First-principles data

When bulk SiO2 (P42/mnm) is measured, the optical gap is 8.75 eV (single crystal, 290 K, optical absorption threshold). When the (100) surface plane of low cristobalite (SiO$_{2}$) (d$_{slab}$ = 12.6 Å) is calculated with PBEsol, the calculated direct gap E$_{g}$,dir is 2.500 eV.
We ran r²SCAN on KAu4Sn2 in I4/mcm and found that its lattice parameter a is 9.011 Å and its length of lattice vector c is 8.212 Å.
When an aluminum-on-silicon substitution (site 2 of 2) in trigonal Si$_{3}$As$_{4}$ in P31c (sublattice concentration 1/12) is calculated with PW91 (remark: doubtful: it includes the strain energy of another functional's geometry), the substitutional energy is -0.7 eV.
When a sheet of Sb2SeTe2 in R3m (2 layers) is calculated with PBE+D3(BJ), the hole effective mass (harmonic mean over directions) is 0.230 m_e.
We ran PBEsol on tetragonal Zr$_{3}$HfSi$_{4}$S$_{4}$ in I4mm and found that its formation enthalpy is -1.3 eV per atom.
We ran PBEsol on a neutral O interstitial in Se in P3121 (27-atom cell) and found that its largest displacement of a host atom is 0.481 Å.
When an atomically thin sheet of monoclinic PtSn$_{2}$S$_{4}$Se$_{2}$ in C2/m (2L) is calculated with optB88-vdW, the VBM depth below vacuum is 6.2 eV.
We ran PBE on a chlorine-on-oxygen substitution in rhombohedral perovskite NbKO$_{3}$ (8.33% Cl-doped) and found that its length of lattice vector c is 7.251 Å, its average distance from the dopant site to its nearest neighbor is 2.575 Å and its change in cell volume per atom is 8.235 %.
When the neutral sulfur vacancy (site 3 of 7) in trigonal W$_{4}$S$_{7}$Te in P3m1 (36-atom supercell, referenced to the pure elements) is calculated with rev-vdW-DF2 (remark: doubtful: it includes the strain energy of another functional's geometry), the E$_{f}$ is 3.6 eV.
We ran r²SCAN on a neutral oxygen interstitial in trigonal hafnium oxide Hf$_{6}$O in P$\bar{3}$1c (42-atom host supercell) and found that its density of electronic states g(E) within roughly 0.4 eV on either side of the Fermi level is 0.504 states/eV per atom.
When monoclinic HgCd$_{4}$MgSeS$_{5}$ in Cm is calculated with SevenNet-0 (machine-learned potential), the formation enthalpy is -0.7 eV per atom.
When cubic In$_{4}$P$_{3}$N in P$\bar{4}$3m is calculated with PBEsol, the calculated density is 5.204 g/cm3, the nearest-neighbor distance averaged over all atoms is 2.346 Å, the lattice parameter a is 5.653 Å, the average distance between P and its 4 nearest neighbours is 2.525 Å and the average distance between N and its 4 nearest neighbours is 2.239 Å.